[MEAM (force field)] Ni3CoFe4 [I4/mmm, #139]: Hill shear modulus = 67.01 GPa, E_Hill = 180.1 GPa, single-crystal elastic constant C11 = 336.5 GPa, single-crystal elastic constant C12 = 89.85 GPa, single-crystal elastic constant C13 = 145.3 GPa, single-crystal elastic constant C33 = 292.0 GPa
[HSE06@PBE] BiSb3Se3Te3, two-dimensional crystal, +1% uniaxial strain in its plane, at right angles to a shortest lattice vector (remark: doubtful): VBM depth below vacuum = 5.71 eV
[PET-OMat-S (machine-learned potential)] ScTiInC [P-6m2], +1.8% shear strain between [0001] and [11-20]: strain energy = 0.885 meV per atom, shear stress = 0.940 GPa
[DFT (PBE)] AlNi2Sb [P4mm, #99]: lowest zone-centre optic mode frequency (negative when imaginary) = 103.8 cm-1
[DFT (PBE)] Ti2N2O [Cmc2_1, #36] (remark: without LO-TO splitting): top zone-centre optical mode = 847 cm-1
[PET-OMAD-S+D3(BJ) (machine-learned potential)] ZnHgS2 [P-3m1, #164]: bulk elastic modulus = 59 GPa
[DFT (r2SCAN)] KNa3NiO3 [Cc]: maximum site-projected spin moment = 1.450 μB
[DFT (r2SCAN)] FeAs2S4 [Pnma, #62], at 3 GPa (remark: doubtful): mean atomic volume = 17.6 Å3/atom
[DFT (PBEsol)] In2PAs [P3m1, #156]: length of lattice vector a = 4.221 Å, c = 6.938 Å, density ρ = 5.204 g/cm3, mean nearest-neighbour distance = 2.572 Å, shortest In–neighbor distance in the first coordination shell = 2.555 Å, first-shell In bond distance (max.) = 2.638 Å
[PET-MAD-S 1.6 (machine-learned potential)] AlGa2ScN4 [P-42m, #111]: bulk elastic modulus = 179 GPa
[DFT (PBE)] ZrGeSi2O8 [C2, #5]: electron effective mass = 0.67 m_e
[DFT (PBEsol)] TaLaO4 [P-4m2, #115]: directional harmonic mean hole mass ⟨1/m_h*⟩⁻¹ = 3.545 m_e
[r2SCAN+D3(BJ)] beta-Ge3N4: computed E_gap = 2.23 eV
[SevenNet-l3i5+D3(BJ) (machine-learned potential)] 2H-SnS2 [P-3m1, #164], -2% uniaxial strain along [11-20]: strain energy = 2.943 meV per atom, uniaxial stress σ (positive in tension) = -2.134 GPa
[DFT-LDA] GaBPSb [P3m1, #156], -1.6% biaxial strain in the (10-10) plane (remark: without LO-TO splitting): top zone-centre optical mode = 701 cm-1
[DFT-LDA] Mn4Na4PAs3 [P4mm, #99], -0.8% biaxial strain in the (100) plane: net magnetic moment μ = 0.00 Bohr magnetons per atom
[DFT (r2SCAN)] Si3GeC2 [Cc, #9], -1.2% biaxial strain in the (001) plane: mean atomic volume = 13.0 Å3/atom
[hybrid DFT (HSE06)] Li5NaP2 [P3m1, #156]: computed E_gap = 1.55 eV
[MACE-MPA-0 (machine-learned potential)] Cd2SSe [P3m1], -1.2% biaxial strain in the (0001) plane: mean atomic volume = 27.8 Å3/atom
[DFT-LDA] PbZnS2 [P-6m2] (remark: without LO-TO splitting): top zone-centre optical mode = 296 cm-1
[DFT (PBE)] In2Al2PAs2Sb [Pmm2, #25]: formation energy = -0.29 eV per atom
[PBE+D3(BJ)] Sb2O2BrI [P4mm, #99] (remark: without LO-TO splitting): top zone-centre optical mode = 450 cm-1
[PW91] IrSi [Pm-3m, #221]: formation energy = -0.20 eV per atom [observed: IrSi (Pnma): formation enthalpy -134 kJ/mol (298 K)]
[DFT (PBEsol)] Fe4AlZr [Pmma, #51], spins alternating (110) planes: net magnetic moment μ = 0.00 Bohr magnetons per atom
[DFT (PBE)] RuCo [R-3m]: density of states within about 0.2 eV of the Fermi energy = 1.352 states/eV per atom, average Fermi velocity = 4.123 10⁵ m/s, spin polarisation of the electronic states near the Fermi level = -12.67 %, maximum site-projected spin moment = 0.997 μB
[revTPSS] η2-CuAl (remark: doubtful: it includes the strain energy of another functional's geometry): formation energy = -0.20 eV per atom [observed: formation enthalpy -9.5 kcal/mol (298 K)]
[PET-OMat-S (machine-learned potential)] VTaO4 [P2_1/c, #14]: mean atomic volume = 11.6 Å3/atom
[PBE0] In6GaP7 [R3m, #160], -2.4% biaxial strain in the (0001) plane: computed E_gap = 2.09 eV
[DFT (PBE)] YSc2AlN4 [I4/mmm], -1.2% uniaxial strain along [001]: length of lattice vector a = 4.629 Å, c = 8.726 Å, density ρ = 4.651 g/cm3, mean nearest-neighbour distance = 2.131 Å, shortest Y–neighbor distance in the first coordination shell = 2.314 Å, first-shell Y bond distance (max.) = 2.360 Å
[revTPSS] VTa2C3 [I4/mmm, #139]: density of states within about 0.2 eV of the Fermi energy = 0.391 states/eV per atom
[DFT (PBEsol)] half-Heusler SnPtMn [F-43m, #216], at 12 GPa: mean atomic volume = 17.6 Å3/atom [observed: SnPtMn (F-43m) at ambient pressure: volume 20.48 Å³/atom (diffraction)]
[PBE+D3(BJ)] Pb3GeSn2 [I-4m2, #119], at 3 GPa: computed E_gap = 0.00 eV